Simulation summary

wurtzite indium monoantimonide was studied in DFT-PBE (remark: without LO-TO splitting), where its ω_max(Γ) equals 166 cm⁻¹. Experimentally, InSb (zincblende, F-43m) has a highest zone-centre phonon of 179.6 cm⁻¹ (300 K, polarized micro-Raman).
An atomically thin sheet of GeTe (germanium(II) telluride) was studied in SevenNet-l3i5 (machine-learned potential) (remark: doubtful: it relaxed to a cell whose proportions differ from the given one's by over 8%; without LO-TO splitting), where its ω_max(Γ) equals 176 cm⁻¹.